Calculated properties

Formula  Space group  System  measured  Functional  Remark  Result
VGe2  Fddd  -  -  optB88-vdW  -  volume 15.0 Å³ per atom
CaAgTeF  P4/nmm  -0.5% uniaxial strain along [001]  -  HSE06 hybrid DFT  -  calculated band gap 2.17 eV
C14H22Cl2Cu2N4O2  P-1, no. 2  at 6 GPa  -  r²SCAN+D3(BJ)  without LO-TO splitting  highest zone-center phonon 3326 cm⁻¹
W2MoAl7Co  Cm  -  -  HISS  -  density of states within about 0.4 eV of the Fermi level 0.275 states/eV per atom
SrNiP6  C2/m, no. 12  -  -  HSE06 hybrid DFT  -  calculated smallest direct gap 0.917 eV
SiO2  Cc, no. 9  -  -  SCAN+rVV10  doubtful  hole mass (harmonic mean over directions) 2.366 m_e
MnCo2Zn  Fm-3m, no. 225  -  -  DFT (PBEsol)  -  bulk modulus 215 GPa
Mo2Co  I4/mcm, no. 140  -2.25% uniaxial strain along [110]  -  r2SCAN meta-GGA  -  lattice constant a 5.869 Å; lattice constant c 4.787 Å; density 10.11 g/cm³; mean distance to the nearest neighbour 2.477 Å; shortest distance from Mo to its first shell of neighbours 2.495 Å; longest distance from Mo to its first shell of neighbours 3.170 Å
La2AlSi  Amm2, no. 38  -4.5% biaxial strain in the (010) plane  -  DFT-LDA  -  density of states within about 0.2 eV of the Fermi level 0.754 states/eV per atom
Ac2SiI2  P-3m1, no. 164  +2% biaxial strain in the (0001) plane, other dimensions held  -  rMS-RPBEl  -  electron effective mass 0.39 electron masses
CdHfRh4Zn2  P4/mmm  -  -  r2SCAN meta-GGA  -  density 11.63 g/cm³; mean distance to the nearest neighbour 2.652 Å; lattice constant a 4.385 Å; lattice constant c 6.189 Å; mean distance from the Cd site to its 14 nearest neighbours 2.900 Å
Zn3SeTe2  C222, no. 21  -  -  DFT (PBEsol)  doubtful  hole mass (harmonic mean over directions) 0.266 m_e
Y4SnPTe2  Imma, no. 74  C2/m order with 46% unlike pairs  -  DFT (PBEsol)  -  volume 26.9 Å³ per atom
PbSiAs2  I-42d, no. 122  -  -  vdW-DF-cx  -  lowest optical phonon at the zone centre (negative if imaginary) 43.89 cm⁻¹
eta-AuSn4  Ccce, no. 68  -  -  DFT (PBEsol)  doubtful: the k-mesh, or the interpolation on it, may be too coarse  density of states within about 0.2 eV of the Fermi level 0.423 states/eV per atom
AgIn5  I4/mcm  -  -  r2SCAN meta-GGA  doubtful  density of states within about 0.4 eV of the Fermi level 0.355 states/eV per atom
TiZr2Cu  P4mm  on the lattice of TiMo2Cu  -  HSE06 hybrid DFT  -  density of states within about 0.2 eV of the Fermi level 0.824 states/eV per atom; mean Fermi velocity 4.329 10⁵ m/s
MgCdGe2O4  Pmm2  -  -  B3PW91  -  calculated band gap 1.48 eV
AgGaS2  P3m1, no. 156  -1.5% uniaxial strain along [11-20]  unstrained AgGaS2 (I-42d): volume = 21.30 Å³/atom (diffraction)  PET-OMat-S (machine-learned potential)  -  volume 20.3 Å³ per atom
Ag2BiGaS4  I-42m, no. 121  -  -  DFT (PBEsol)  -  hole mass (harmonic mean over directions) 0.633 m_e
Cu2Al5  I4/mmm, no. 139  -  -  r2SCAN meta-GGA  -  lattice constant a 2.787 Å; lattice constant c 26.03 Å; density 4.305 g/cm³; mean distance to the nearest neighbour 2.646 Å; shortest distance from Cu to its first shell of neighbours 2.539 Å; longest distance from Cu to its first shell of neighbours 2.787 Å
Mo4Ir  I4/m, no. 87  -  -  PET-OMat-S (machine-learned potential)  -  elastic constant C44 112.6 GPa; Poisson's ratio (Hill average) 0.361; longitudinal speed of sound in a polycrystal 5.413 km/s; transverse speed of sound in a polycrystal 2.523 km/s; elastic Debye temperature 338.8 K
Mo2Co3Si  P63/mmc  on the lattice of Mn2Co3Si  -  HSE06 hybrid DFT  -  density of states within about 0.4 eV of the Fermi level 0.615 states/eV per atom
SbNS2Cl6  Immm, no. 71  at 2 GPa  -  mBEEF  -  calculated band gap 1.95 eV
PdPtCu2O4  P2/m, no. 10  -2% uniaxial strain along [001]  -  r2SCAN meta-GGA  -  reflectance at 589 nm 67.52 %; refractive index at 589 nm 1.195; extinction coefficient at 589 nm 3.147; refractive index at 193 nm 1.052; extinction coefficient at 193 nm 1.154
LiCu2TaSeS3  Cm, no. 8  -  -  r2SCAN meta-GGA  -  volume 23.3 Å³ per atom
Sc2VNiO6  P21/c, no. 14  -  -  r2SCAN meta-GGA  doubtful: two programs disagree under PBEsol  largest spin moment on one atom 1.621 μB
BaSrCaFeO6  P4/nmm, no. 129  -  -  r²SCAN+rVV10  -  magnetic moment 0.40 μB per atom
SiGeC2  P3m1, no. 156  at 4 GPa  -  HSE06 hybrid DFT  -  volume 10.8 Å³ per atom
Pt5Ga3  Pbam, no. 55  -2% uniaxial strain along [001]  -  PET-MAD-S 1.6 (machine-learned potential)  -  energy relative to the unstrained cell 1.711 meV/atom; uniaxial stress, positive in tension -1.814 GPa
ScInPo2  P-3m1, no. 164  -  -  SCAN  -  formation energy -0.61 eV per atom
Bi3S4  R-3m, no. 166  -  -  vdW-DF3-opt2  -  calculated band gap 0.00 eV